According to GGA-PBE, δ-AlLiO2 has a mean atomic volume of 8.1 Å³/atom. As measured, AlLiO2 (P41212) has a volume of 10.52 Å³/atom (diffraction). According to vdW-DF-cx, Al2Ga2InP5 (Imm2, #44) (-1.2% biaxial strain in the (010) plane) has a mean atomic volume of 21.4 Å³/atom. At the MACE-MPA-0+D3(BJ) (machine-learned potential) level, cubic BiGaO3 shows a mean atomic volume of 11.7 Å³/atom. According to SevenNet-0 (machine-learned potential), AlO6ScY2 (P-6m2, #187) has a mean atomic volume of 13.0 Å³/atom. At the GFN1-xTB (tight binding) level, GeSi3 (C2/m) (+0.75% uniaxial strain along [100]) shows a mean atomic volume of 22.6 Å³/atom. At the PBE+U level, zircon-type GdO4V shows a mean atomic volume of 14.3 Å³/atom. In experiments on GdO4V (I41/amd), the volume is 13.86 Å³/atom (293 K, diffraction). According to PBEsol+D3(BJ), BGaP2 (P-4m2, #115) has a mean atomic volume of 15.4 Å³/atom. At the r²SCAN level, AsIn2P (P-4m2, #115) shows a mean atomic volume of 27.1 Å³/atom. At the Stillinger-Weber (force field) level, Hg6ZnS7 (I-4m2) shows a mean atomic volume of 24.3 Å³/atom. At the r²SCAN level, Hf2Mo3N6W (P3m1, #156) (at 4 GPa) shows a mean atomic volume of 10.5 Å³/atom. At the r²SCAN level, Ba2H3NO6 (P-62m, #189) shows a mean atomic volume of 13.2 Å³/atom. Measurements on it find a volume of 13.09 Å³/atom (150 K, diffraction). According to PET-OMat-S (machine-learned potential), MnMoP2 (P-3m1, #164) has a mean atomic volume of 13.6 Å³/atom. According to GGA-PBE, PW (P-6m2, #187) (+1.5% biaxial strain in the (0001) plane) has a mean atomic volume of 14.9 Å³/atom. Measurements on unstrained PW (Pnma) find a volume of 14.39 Å³/atom (diffraction). At the PBE+D3(BJ) level, As2F2SbV (P-6m2, #187) (-3% biaxial strain in the (0001) plane) shows a mean atomic volume of 15.8 Å³/atom. According to GGA-PBE, AgInY2Zn8 (Pmmm, #47) has a mean atomic volume of 18.6 Å³/atom. At the GGA-PBEsol level, O8Ru3W (P2/m, #10) shows a mean atomic volume of 10.5 Å³/atom. According to GGA-PBEsol, Rh3Si2 (P-3m1) (-1% biaxial strain in the (0001) plane) has a mean atomic volume of 13.6 Å³/atom. According to PBE+D3(BJ), CdCl2 (R-3m, #166) has a mean atomic volume of 25.0 Å³/atom. Experiment gives it a volume of 24.94 Å³/atom (diffraction). At the r²SCAN level, In2NP (P-4m2, #115) shows a mean atomic volume of 20.2 Å³/atom. According to GGA-PBEsol, In4Li5 (P-3m1, #164) (+1.6% uniaxial strain along [11-20]) has a mean atomic volume of 18.9 Å³/atom. At the GGA-PBEsol level, MoN3Zr2 (P-3m1, #164) (-2% biaxial strain in the (0001) plane) shows a mean atomic volume of 10.9 Å³/atom. According to MACE-MPA-0 (machine-learned potential), NiZn (R-3m, #166) (started as CuPt type) has a mean atomic volume of 12.2 Å³/atom. In experiments on NiZn (Pm-3m), the volume is 12.30 Å³/atom (diffraction). According to GGA-PBE, NaSe2Y (R-3m, #166) has a mean atomic volume of 26.0 Å³/atom. According to r²SCAN, ZrNi6Ge3Si3 (P-6m2) has a mean atomic volume of 12.7 Å³/atom.